Computed values

| crystal | space group | case | functional | remark | result | experiment |
|---|---|---|---|---|---|---|
| Ba4Pd2Au | R-3m, no. 166 | - | PET-OMAD-S (machine-learned potential) | - | Voigt–Reuss–Hill shear modulus 10.60 GPa; Hill-averaged Young's modulus 28.40 GPa; second-order elastic constant C11 43.58 GPa; second-order elastic constant C12 21.95 GPa; second-order elastic constant C13 24.06 GPa; second-order elastic constant C33 39.23 GPa | - |
| Mo2TaV3C4 | P-3m1, no. 164 | - | mBEEF | - | DOS near E_F (about ±0.2 eV) 0.533 states/eV per atom | - |
| Ta2W2Co | I4/mmm, no. 139 | - | PBEsol | not the ground state | DOS near E_F (about ±0.2 eV) 0.923 states/eV per atom; spin polarization ratio near the Fermi energy 23.35 %; Voigt–Reuss–Hill shear modulus 87.21 GPa; Hill-averaged Young's modulus 234.2 GPa; second-order elastic constant C11 378.6 GPa; second-order elastic constant C12 227.8 GPa | - |
| Ba3Sc2Bi4 | C2/m, no. 12 | (100)-plane biaxial strain: +1.5% | evGW0@r²SCAN | doubtful: the step to a band edge, which was taken from another method's bands, may not hold here | theoretical min. direct gap 1.329 eV | - |
| TiBr2I2 | Cmmm | +1.8% shear strain between [001] and [100] | HSE06+D3 | doubtful | electron effective mass m* 0.67 m_0 | - |
| InV4NiSe8 | F-43m | - | PET-OMat-S (machine-learned potential) | - | E_form -0.61 eV atom⁻¹ | - |
| Cu2ZnSi2 | C2/m | - | r2SCAN | - | V/N 14.6 A^3/atom | - |
| HfNi2Si2 | I4/mmm, no. 139 | uniaxial ε_[110] = +1%, ε_⊥ = 0 | HSE06 | - | DOS near E_F (about ±0.2 eV) 0.321 states/eV per atom | - |
| antimony tritelluride | R-3c, no. 167 | - | PET-OMAD-S (machine-learned potential) | without LO-TO splitting | top zone-centre optical mode 150 cm-1 | Sb2Te3 (rhombohedral, R-3m): highest zone-centre phonon 165 cm⁻¹ (Raman spectroscopy) |
| Co5Ge3 | Cmmm, no. 65 | - | r2SCAN | - | magnetic moment per atom 0.50 μ_B/atom | - |
| Nb2GaAl3 | R-3m, no. 166 | - | PBEsol | - | second-order elastic constant C44 92.09 GPa; Hill-averaged Poisson ratio 0.246; aggregate compressional wave velocity V_P 6.691 km/s; v_t (polycrystal) 3.885 km/s; Θ_D (elastic) 515.6 K | - |
| Mg2PdAl | P4/mmm, no. 123 | - | HSE06 | - | theoretical E_gap 0.00 eV | - |
| Lu3O | P6_3/mcm, no. 193 | (10-10)-plane biaxial strain: -0.8% | PET-OMat-S (machine-learned potential) | - | V/N 21.5 A^3/atom | - |
| VS3 | Cmcm, no. 63 | cell parameters taken from NbS3 | r²SCAN+D3(BJ) | - | average nearest-neighbor distance ⟨d_NN⟩ 2.195 Å; mean V-site bond distance (CN = 8) 2.475 Å | - |
| MgHf2Pt4Zn | R-3m, no. 166 | - | vdW-DF-cx | - | DOS near E_F (about ±0.2 eV) 0.490 states/eV per atom | - |
| ZrPt2S6 | C2/m | - | LDA | - | theoretical min. direct gap 0.978 eV | - |